Compound, Space group, Case, Functional, Remark, Result, expt.
In1 Sb3 Se2 Te4, -, "sheet, +1.5% in-plane uniaxial strain perpendicular to the shortest lattice vector, other dimensions fixed", HSE06@PBE, -, "theoretical direct gap E_g,dir 1.367 eV", -
Cd6 Se1 Te5, P31m, +1.6% biaxial strain parallel to (0001), bond-order (force field), -, strain energy 3.869 meV/atom; ⟨σ_∥⟩ (tension positive) 1.165 GPa, -
As1 Cl1 Cu1 P1, P3m1, -, GW (G0W0@PBE), -, "theoretical direct gap E_g,dir 0.744 eV", -
1T-SnSe2, P-3m1, -1% biaxial strain in the (0001) plane, PBE+D3(BJ), -, average volume per atom 25.4 A^3/atom, unstrained SnSe2 (P-3m1): volume 25.64 Å³/atom (diffraction)
ZrNbCN, P4/mmm, +1.2% biaxial strain in the (001) plane, PET-OMat-S (machine-learned potential), -, average volume per atom 12.0 A^3/atom, -
Be3MgO4, I-42m, -, PET-OMat-S (machine-learned potential), -, average volume per atom 8.2 A^3/atom, -
Al1 In2 N2 Sb1, P3m1, -, DFT (r2SCAN), -, average volume per atom 19.1 A^3/atom, -
intermetallic FeCo9, Amm2, under uniaxial strain of -3% in the [010] direction, EAM (force field), -, average volume per atom 11.0 A^3/atom, -
tantalum niobium oxide (Ta3NbO10), Pm, applied [100]–[001] shear of +1.5%, DFT-PBE, -, mean distance to the closest neighbouring atom 1.902 Å; d_min(O–first shell) 1.798 Å; maximum first-shell bond length around oxygen 2.238 Å, -
lithium bismuth oxide (LiBiO3), R-3, -, DFT-PBE, doubtful, static dielectric constant 15.1, -
Mo1 S2 Se2 W1, P-6m2, -, hybrid DFT (HSE06), -, "theoretical direct gap E_g,dir 1.078 eV", "Mo1 S2 Se2 W1 (alloy, P63/mmc): optical gap 1.74 eV (nanostructure, UV-Vis absorbance)"
C3 Ge5, P3m1, -, DFT (r2SCAN), -, a-axis length 3.518 Å; unit-cell parameter c 11.66 Å; calculated density 5.304 g cm⁻³; mean distance to the closest neighbouring atom 1.999 Å; d_min(Ge–first shell) 1.925 Å; maximum first-shell bond length around germanium 2.480 Å, -